DFT results

* Ge2SSe in Pmc21, sheet, 2 layers: LDA (remark: doubtful) ionization potential (IP) 4.83 eV [experiment: Ge2SSe (alloy, Pnma): ionisation energy = 5.6 eV (XPS)]
* monoclinic silver tetrachloroaluminate (AgAlCl4) in C2/m, 2D sheet, 4-layer stack: LDA ionization potential (IP) 6.62 eV
* In2Al3As5 in Imm2, (100) surface, 6.2 Å film: PBEsol ionization potential (IP) 5.23 eV
* Pb5S3Se2 in R-3m, (11-20) surface, 4.2 Å film: PBEsol ionization potential (IP) 4.83 eV
* monoclinic GaAlO3 in Cc, (010) facet, film 11.2 angstroms in thickness: r2SCAN+rVV10 ionization potential (IP) 7.40 eV
* beta-platinum(II) iodide, (110) facet, film 10.3 angstroms in thickness: optB88-vdW ionization potential (IP) 5.56 eV
* zinc-blende tin carbide, (110) facet, H-passivated thin film, t = 10.8 Å: HSE06@PBE ionization potential (IP) 4.89 eV
* trigonal MgCd2Te3 in P3m1, (11-20) facet, film 9.3 angstroms in thickness: HSE06@PBE ionization potential (IP) 5.93 eV
* monoclinic Pb3Cd2Se5 in C2/m, (010) facet, film 6.0 angstroms in thickness: r2SCAN ionization potential (IP) 4.89 eV
* rhombohedral MgCdS2 in R3m, (11-20) facet, film 8.1 angstroms in thickness: HSE06@PBE ionization potential (IP) 6.96 eV
* TiO2(B) in C2/m, (100) surface, 5.9 Å film: PBE ionization potential (IP) 7.85 eV [experiment: TiO2 (phase not stated): ionisation energy = 7.3 eV]
* CdSn3O4 in Amm2, sheet, 2 layers: LDA (remark: doubtful) ionization potential (IP) 5.11 eV
* NaSi2N3 in Cmc21, (110) surface, 14.3 Å film: revTPSS ionization potential (IP) 4.41 eV
* rock-salt sodium hydride, (001) facet, film 21.5 angstroms in thickness: rSCAN ionization potential (IP) 4.47 eV
* ZrSn2S6, 2D sheet: PBE ionization potential (IP) 6.66 eV
* tetragonal Sr2TiSnO6 in I4/m, (100) facet, film 11.2 angstroms in thickness: WC ionization potential (IP) 6.34 eV
* monoclinic tungsten sulfoselenide (WSeS) in C2/m, 2D sheet, 2-layer stack: LDA ionization potential (IP) 5.29 eV
* rutile-type magnesium hydride, (001) facet, film 18.0 angstroms in thickness: r2SCAN ionization potential (IP) 5.69 eV
* silicon nitride (Si3N4), (0001)-cut slab, ~7 Å thick, outermost N replaced by Sb: PBEsol ionization potential (IP) 5.26 eV
* monoclinic SnPtS4 in C2/m, 2D sheet, 4-layer stack: PBE+D3(BJ) ionization potential (IP) 5.94 eV
* rhombohedral Bi2Te2S in R3m, 2D sheet, layer number N = 1: HSE06@PBE (remark: doubtful) ionization potential (IP) 5.62 eV
* trigonal calcium nitride chloride (Ca2NCl) in P-3m1, (11-20) facet, film 5.4 angstroms in thickness: PBE ionization potential (IP) 2.68 eV
* zinc-blende copper(I) chloride, (110) facet, film 7.5 angstroms in thickness: PBE ionization potential (IP) 5.44 eV
* trigonal MnZnSe2 in P3m1, (11-20) facet, film 8.1 angstroms in thickness: LDA ionization potential (IP) 5.04 eV
* Ga6Se3Te2S, neutral antisite tellurium on the selenium sublattice (site 1 of 2) in a sheet, supercell size: 36 atoms: PBE0@PBE (remark: doubtful) ionization potential (IP) 6.44 eV
* rhombohedral Hg4ZnSe5 in R3m, (11-20) facet, film 8.5 angstroms in thickness: LAK ionization potential (IP) 5.59 eV
* tetragonal Pb2SSe in P4/nmm, (100) facet, film 6.4 angstroms in thickness: PBEsol ionization potential (IP) 4.52 eV
* M'-yttrium tantalate in P2/c, (010) facet, film 16.3 angstroms in thickness: PBE ionization potential (IP) 7.47 eV
* rock-salt cesium chloride, (001) facet, film 6.9 angstroms in thickness: PBE ionization potential (IP) 5.76 eV [experiment: CsCl (Pm-3m): ionisation energy = 7.71 eV (photoelectric threshold)]
* trigonal InAl2As3 in P3m1, (11-20) facet, film 4.1 angstroms in thickness: HSE06@PBE ionization potential (IP) 5.90 eV
* rock-salt PbSe in Fm-3m, (001) surface, 9.2 Å film: WC ionization potential (IP) 4.46 eV
* GeCSi4 in P-1, (110) surface, 13.8 Å film: HSE06@PBE (remark: doubtful: the step to a band edge, which was taken from another method's bands, may not hold here) ionization potential (IP) 4.99 eV